First-principles data

[DFT-PBEsol] Ge1 Se1, two-dimensional crystal, -3% biaxial strain in its plane (remark: without LO-TO splitting): highest Γ-point phonon frequency = 226 cm-1
[HSE06@PBE] ZrGeO4 [P-4m2], at 3 GPa: theoretical minimum direct energy gap = 2.612 eV
[DFT-PBE] ordered Ge0.25Si0.75 [Fmm2, #42], -1.5% uniaxial strain along [001]: softest optical mode frequency at q = 0 (negative if unstable) = 123.5 cm-1
[HSE06@PBE] WSSe [P3m1]: theoretical minimum direct energy gap = 1.233 eV; vs observed: WSSe (alloy, P63/mmc): optical gap = 1.77 eV (1 layer, micro-photoluminescence peak)
[DFT-PBE] CSi7 [P-4m2]: mean atomic volume = 18 Å^3/atom
[CHGNet 0.3.0 (machine-learned potential)] CuCr2Se4 [Fd-3m], +1.6% uniaxial strain along [001]: ΔE vs. the undeformed cell = 0.359 meV per atom, σ (uniaxial, tension positive) = 0.383 GPa
[PBE+D3] demicheleite-(Br) (BiSBr), +1.5% biaxial strain in the (100) plane: CBM effective mass = 0.39 mₑ
[PET-OMat-S (machine-learned potential)] YAl3Ga2N6 [P3m1], -2.4% biaxial strain in the (0001) plane (remark: without LO-TO splitting): highest Γ-point phonon frequency = 748 cm-1
[DFT-PBE] Al3 Ni1 Rh1 Ru1 [P4mm, #99]: formation energy from the elements = -0.8 eV per atom
[DFT (r2SCAN)] TiAl2 [Fm-3m] (remark: without LO-TO splitting): highest Γ-point phonon frequency = 326 cm-1
[DFT (r2SCAN)] zinc-blende BeS [F-43m]: theoretical minimum direct energy gap = 6.250 eV
[DFT (LDA)] ordered NiGe0.5Si0.5 [Pmn2_1, #31], +2% biaxial strain in the (001) plane, other dimensions held: average DOS within approximately ±0.2 eV of the Fermi level = 0.291 states/eV per atom
[HSE06@PBE] GaAlN2 [P3m1], -1% biaxial strain in the (0001) plane: theoretical minimum direct energy gap = 3.775 eV
[DFT (LDA)] Gd1 Na1 S2 [R-3m, #166]: magnetization M = 1.8 Bohr magnetons per atom; vs observed: saturation moment per atom = 1.8 μB (powder, 0.5 K, SQUID magnetometry)
[DFT-PBE] Ga1 Mg3 Ni2 [Fd-3m, #227]: mean atomic volume = 16 Å^3/atom; vs observed: volume = 15.80 Å³/atom (293 K, diffraction)
[PET-OMat-S (machine-learned potential)] Li2 Se2 V1 [P-4m2, #115]: mean atomic volume = 21 Å^3/atom